DFT results

compound, symmetry, system, functional, remark, result, measured
tetragonal RbPbI₂Br, P4/mmm, -, rVV10, -, harmonic mean of the directional hole effective masses 0.160 m_e, -
tetragonal FeCu₃, P4/mmm, biaxially strained by +1.2% in the (001) plane, EAM (force field), -, volume per atom 12.0 Å³ per atom, -
orthorhombic AgCo, Pmmn, lattice parameters set to AgAl values, MACE-MPA-0 (machine-learned potential), -, softest optical mode frequency at q = 0 (negative if unstable) -51.55 cm-1, -
Pb4As, I4/mmm, +4.5% shear strain between [100] and [001], revTPSS, -, N(E) within ~0.2 eV of E_F 0.494 states/eV per atom, -
orthorhombic FeMn₂Pt, Pmmm, lattice parameters set to FePd₂Pt values, GGA-PBEsol, -, magnetization M 2.46 Bohr magnetons per atom, -
InBNSb, R3m, -, GGA-PBEsol, -, volume per atom 17.1 Å³ per atom, -
monoclinic Ta₂NbVO₁₀, Pm, -, GGA-PBE, doubtful, electron effective mass m* 1.98 m_e, -
cubic KNbO₃, Pm3̄m, -, DFT-LDA, without LO-TO splitting, ω_max(Γ) 522 cm-1, "highest zone-centre phonon 826 cm⁻¹ (cubic, 710 K, LO3 mode, IR reflectance)"
orthorhombic Na₂KS₃, Amm2, -, PET-MAD-S 1.6 (machine-learned potential), -, volume per atom 25.1 Å³ per atom, -
ZnO, -, [0001] axis strained uniaxially by +1.2%, r²SCAN, -, softest optical mode frequency at q = 0 (negative if unstable) 91.81 cm-1, -
tetragonal ZnHgCl₄, P4̄m2, -, PBE+D3(BJ), -, harmonic mean of the directional hole effective masses 1.141 m_e, -
hexagonal La₂O₃, -, biaxially strained by +3% in the (0001) plane, r²SCAN, -, elastic strain energy 19.30 meV per atom; mean in-plane stress σ_∥ (positive = tensile) 6.009 GPa, -
rhombohedral Co₃Ni₂Si₁₀, R3̄m, biaxially strained by -0.8% in the (112̄0) plane, MACE-MPA-0 (machine-learned potential), -, elastic strain energy 1.659 meV per atom; mean in-plane stress σ_∥ (positive = tensile) -2.562 GPa, -
CuAu-type NiPt, -, -, revPBE, -, magnetization M 0.57 Bohr magnetons per atom, "Ni0.5Pt0.5 (alloy, Fm-3m): saturation moment per atom 0.22 μB (average moment per atom)"
hexagonal MoSbF, P6̄m2, -, r²SCAN, -, magnetization M 0.34 Bohr magnetons per atom, -
rhombohedral CsLiClI, R3m, -, GGA-PBE, -, softest optical mode frequency at q = 0 (negative if unstable) -61.03 cm-1; average high-frequency dielectric constant 3.038; direction-averaged n(0) 1.743; birefringence Δn (n_e − n_o) 0.013, -